Computed values

Task: estimate the DFT (PBEsol) result for La-123 (La-123) ((001)-plane biaxial strain: +1%).
Answer: atomic volume 13.7 A^3/atom

Task: estimate the DFT (PBEsol) result for orthorhombic ZrSi₂O₆ (C222, no. 21).
Answer: calculated minimum direct energy gap 5.282 eV

Task: estimate the RPBE result for Na3As-type sodium antimonide ((0001)-plane biaxial strain: +1.6%).
Answer: atomic volume 32.0 A^3/atom
Measurements on unstrained Na3Sb (P63/mmc) find a volume of 29.48 Å³/atom (diffraction).

Q: What does LDA (VWN) give for tetragonal Mn₄AuZn₃ (P4/mmm, no. 123)?
A: The net spin moment is 1.67 μ_B/atom.

Q: What does r2SCAN meta-GGA give for monoclinic PbGeO₂ (Cm, no. 8) (remark: doubtful: it includes the strain energy of another functional's geometry)?
A: The formation energy from the elements is -1.15 eV/atom.

Task: estimate the DFT (PBE) result for WMo (Cmmm).
Answer: calculated density 14.57 g cm⁻³, mean nearest-neighbour (NN) spacing 2.741 Å, cell parameter a 3.172 Å, cell parameter along the b axis 4.496 Å, c lattice constant 4.471 Å and d_min(W–any atom) 2.741 Å

Q: What does r2SCAN meta-GGA give for cubic germanium carbide (GeC) (F-43m, no. 216) (same cell size and shape as SiC)?
A: The directional harmonic mean hole mass ⟨1/mh*⟩⁻¹ is 0.359 m0, the Hill-averaged shear modulus GH is 185.3 GPa, the E_VRH is 468.9 GPa, the elastic stiffness c12 is 255.8 GPa, the elastic stiffness c44 is 253.4 GPa and the Poisson's ratio (Voigt–Reuss–Hill average) is 0.266.

Task: estimate the DFT (PBE) result for LiScF4 (R-3m) (on the lattice of LiGaF4) (remark: doubtful).
Answer: directional harmonic mean hole mass ⟨1/mh*⟩⁻¹ 2.381 m0

Q: What does PBE+D3(BJ) give for trigonal W₄S₃Se₅ (P3m1, no. 156) ((0001)-plane biaxial strain: -3%)?
A: The lattice strain Δd/d0 of the (0001) planes is 1.110 %.

Task: estimate the DFT (PBE) result for rhombohedral PbLi₆Sc (R-3m, no. 166).
Answer: electronic density of states near the Fermi level (within about 0.2 eV) 0.768 states/eV per atom, elastic stiffness c11 49.67 GPa, elastic stiffness c12 9.91 GPa, elastic stiffness c13 8.03 GPa, elastic stiffness c33 51.86 GPa and elastic stiffness c44 3.79 GPa

Q: What does rev-vdW-DF2 give for orthorhombic CuPH₄ (Cmmm, no. 65)?
A: The formation energy from the elements is 0.49 eV/atom.

Q: What does PET-OMat-S (machine-learned potential) give for hexagonal Ca₃ReH₇ (P6₃/mmc, no. 194)?
A: The atomic volume is 13.1 A^3/atom.

Q: What does SevenNet-0 (machine-learned potential) give for Cs3MgBr5 (I4/mcm)?
A: The bulk modulus B0 is 8 GPa.

Task: estimate the PET-OMat-S (machine-learned potential) result for trigonal AlGa₂N₃ (P3m1, no. 156) (remark: without LO-TO splitting).
Answer: highest-frequency Γ mode without LO–TO splitting 735 cm-1

Task: estimate the PET-OMat-S (machine-learned potential) result for AlCoPtNi (Pmm2) (remark: without LO-TO splitting).
Answer: highest-frequency Γ mode without LO–TO splitting 293 cm-1

Task: estimate the GW (G0W0@PBEsol) result for tetragonal NaAlTe₂ (I4/mcm, no. 140) (uniaxial [100] strain of +4.5%, laterally clamped).
Answer: calculated E_gap 2.21 eV

Task: estimate the DFT (PBEsol) result for hexagonal palladium(II) selenide (PdSe) (P6₃/mmc, no. 194).
Answer: atomic volume 17.9 A^3/atom
In the lab, PdSe (P42/mbc) shows a volume of 19.50 Å³/atom (153 K, diffraction).

Q: What does r²SCAN+D3(BJ) give for pyrite-type iridium oxide?
A: The formation energy from the elements is -0.87 eV/atom.
As measured, IrO2 (P42/mnm) has a formation enthalpy of -240.16 kJ/mol (298 K).

Task: estimate the PW91 result for cubic Rb₂MoHgF₆ (Fm-3m, no. 225).
Answer: electronic density of states near the Fermi level (within about 0.2 eV) 0.764 states/eV per atom, spin polarization ratio near the Fermi energy 100 % and maximum site-projected spin moment 1.653 Bohr magnetons

Q: What does MACE-MPA-0+D3(BJ) (machine-learned potential) give for cubic Al₄SbP₃ (P-43m, no. 215) (+1% strain applied along the [001] axis)?
A: The strain energy is 0.465 meV per atom and the σ_uniaxial (tensile > 0) is 0.690 GPa.

Task: estimate the r2SCAN meta-GGA result for fcc tin (-2.4% strain applied along the [111] axis).
Answer: calculated E_gap 0.00 eV
In experiments on unstrained Sn (α (gray tin), Fd-3m), the band gap is 0.0 eV (zero-gap).

Q: What does DFT (PBEsol) give for cubic NaCuO (F-43m, no. 216)?
A: The atomic volume is 12.1 A^3/atom.
In the lab, NaCuO (I4/m) shows a volume of 15.31 Å³/atom (diffraction).

Task: estimate the PET-MAD-S 1.6 (machine-learned potential) result for SnGeO4 (P21/c) (+1.6% biaxial strain in the (001) plane).
Answer: strain energy 7.132 meV per atom and average in-plane normal stress (+ tensile, − compressive) 7.064 GPa

Q: What does r2SCAN meta-GGA give for zinc gallate spinel?
A: The Hill-averaged shear modulus GH is 87.45 GPa, the E_VRH is 228.6 GPa, the elastic stiffness c11 is 271.4 GPa, the elastic stiffness c12 is 160.9 GPa and the elastic stiffness c44 is 119.0 GPa.
Experimentally, ZnGa2O4 (Fd-3m) has a Young's modulus of 227 GPa (polycrystal).

Q: What does DFT (PBE) give for tetragonal KSn₂Cl₅ (I4/mcm, no. 140) (under 4 GPa)?
A: The cell parameter a is 7.735 Å, the c lattice constant is 13.06 Å, the calculated density is 3.858 g cm⁻³, the mean nearest-neighbour (NN) spacing is 2.771 Å, the minimum distance from K to its nearest neighbors is 3.228 Å and the maximum first-shell bond length around potassium is 3.264 Å.

Q: What does PET-OMAD-S (machine-learned potential) give for hexagonal NaSnP (P6₃mc, no. 186)?
A: The formation energy from the elements is -0.31 eV/atom.

Q: What does r2SCAN meta-GGA give for trigonal Hf₂CN (P-3m1, no. 164)?
A: The electronic density of states near the Fermi level (within about 0.2 eV) is 0.267 states/eV per atom and the Fermi-surface average of vF is 5.889 10⁵ m/s.

Q: What does vdW-DF2 give for β-silicon nitride (P63/m before relaxation)?
A: The formation energy from the elements is -1.17 eV/atom.
Measurements on it find a formation enthalpy of -828 kJ/mol (powder, 298.15 K, fluorine combustion calorimetry).

Q: What does revPBE give for orthorhombic MoNBr (Cmmm, no. 65) (under 6 GPa)?
A: The electronic density of states near the Fermi level (within about 0.2 eV) is 0.743 states/eV per atom.

Task: estimate the PBE+D3(BJ) result for orthorhombic WMoSTe₂Se (Pmn2₁, no. 31).
Answer: maximum first-shell bond length around molybdenum 2.720 Å

Q: What does DFT (PBE) give for orthorhombic ferric phosphate (FePO₄) (Cmcm, no. 63) ((001)-plane biaxial strain: -1%)?
A: The net spin moment is 0.81 μ_B/atom.

Q: What does DFT (PBE) give for MgTe3 (P-421m)?
A: The elastic stiffness c13 is 3.26 GPa, the elastic stiffness c33 is 9.88 GPa, the elastic stiffness c44 is 0.98 GPa and the Poisson's ratio (Voigt–Reuss–Hill average) is 0.273.